First-principles data

crystal, symmetry, system, lab value, method, remark, result
Ag4GaY, F-43m, -, -, r2SCAN, -, calculated density 8.416 g/cm^3; mean NN distance 2.897 Å; lattice parameter a 7.751 Å; average Ga-site bond length (16 nearest neighbors) 3.249 Å
TaAu2, P6/mmm, -, -, rMS-RPBEl, -, mean atomic volume 16.9 Å³/atom
O3PbTa, Pm-3m, -, -, LDA, -, computed band gap 0.00 eV
chalcopyrite zinc silicon diphosphide, -, -, formation enthalpy = -123.9 kJ/mol, PBEsol, -, heat of formation -0.31 eV/atom
KMg4Sb3, R-3m, "(0001) plane strained biaxially by +3%, remaining dimensions unchanged", -, HSE06, -, mean NN distance 2.936 Å; shortest Mg nearest-neighbour distance 2.744 Å; largest Mg–ligand distance in the first coordination shell 3.039 Å
BeGa2N4Si, I-42m, -, -, r2SCAN, doubtful: two programs disagree under PBEsol, lattice thermal conductivity parallel to c (300 K) 80.36 W/(m·K)
MoNbRu, P3m1, -, -, r²SCAN+SOC, -, mean atomic volume 15.7 Å³/atom
AuBaFSe, P4/nmm, -, -, SG4, -, heat of formation -1.89 eV/atom
Co2GeS4, I-42m, -, -, PET-OMat-S (machine-learned potential), doubtful: it relaxed to a cell whose proportions differ from the given one's by over 8%; without LO-TO splitting, ω_max(Γ) 367 1/cm
Bi2S3Sb2Te3, R-3m, -, -, rVV10, -, elastic stiffness c44 23.34 GPa; isotropic Poisson ratio (VRH) 0.263
MgMoN2, P63/mmc, pressurized to 12 GPa, "MgMoN2 (P63/mmc) at ambient pressure: volume = 9.68 Å³/atom (298 K, diffraction)", PET-OMAD-S (machine-learned potential), -, mean atomic volume 9.2 Å³/atom
In2Sc3Te6Tl, C2/m, -, -, PBEsol, -, vt (polycrystal) 1.961 km/s; Debye temperature derived from elastic moduli 209.8 K
FePb, Cmmm, -, -, PET-OMat-S (machine-learned potential), -, largest normal-mode wavenumber at the simulation cell's Brillouin-zone center 188.3 1/cm
AcCs2LaS3Te, Pm, -, -, PBEsol, -, static εr 13.9
TaWV2S8, Pmm2, +0.8% biaxial strain in the (010) plane, -, HSEsol, -, magnetic moment 0.24 μB per atom
dicalcium nitride hydride, P-3m1, -, "Ca2NH (Fd-3m): volume = 16.28 Å³/atom (293 K, diffraction)", r2SCAN, -, mean atomic volume 16.2 Å³/atom
Au2SbSn, R-3m, (11-20)-plane biaxial strain: +1.5%, -, HSE06, -, computed band gap 0.00 eV
BiLaO8V2, I-4m2, -, -, r2SCAN, -, mean atomic volume 14.8 Å³/atom
Cu3Pt, I4/mmm, -, -, revTPSS, -, mean density of states in a window of roughly ±0.2 eV centred on EF 0.331 states/eV per atom; ⟨vF⟩ 7.379 10⁵ m/s
BaMg2O3, Immm, pressurized to 2 GPa, -, r2SCAN, -, largest Mg–ligand distance in the first coordination shell 2.089 Å; volume change -1.617 %
SSiTe, R-3m, -, -, r²SCAN+D3(BJ), -, mean atomic volume 22.5 Å³/atom
BrHK2S, P21/m, -, -, PET-MAD-S 1.6 (machine-learned potential), -, mean atomic volume 28.3 Å³/atom
Al4As3Ga2N3, Cm, -, -, PBEsol, -, Debye temperature derived from elastic moduli 428.0 K
Cd2HgSe3, Cc, -, -, MS2, doubtful: it includes the strain energy of another functional's geometry, heat of formation -0.45 eV/atom
As3In5PSb, R3m, -, -, LAK, doubtful: it includes the strain energy of another functional's geometry, heat of formation -0.39 eV/atom
Sr2Li2HfSe5, C2/m, -1% biaxial strain in the (001) plane, -, r2SCAN, -, computed Eg (direct) 1.338 eV
SiV5, Cmmm, pressurized to 1.5 GPa, -, HISS, -, mean density of states in a window of roughly ±0.2 eV centred on EF 0.477 states/eV per atom
Al6TaTi, C2/m, -, -, PBEsol, -, incompressibility 125 GPa
Au2MgYZn2, P-3m1, -, -, PET-OMat-S (machine-learned potential), -, mean atomic volume 19.3 Å³/atom
AlGa2P3, P63mc, -, -, HSE06, -, computed Eg (direct) 2.431 eV
MnIrCoGe, F-43m, -, -, SCAN, -, mean density of states in a window of roughly ±0.2 eV centred on EF 0.255 states/eV per atom; ⟨vF⟩ 5.846 10⁵ m/s; DOS spin polarization near EF 87.87 %; maximum site-projected spin moment 3.482 μ_B
Lu4N2S2Se, C2/m, -, -, PBEsol, -, orientationally averaged effective hole mass (harmonic average) 0.548 mₑ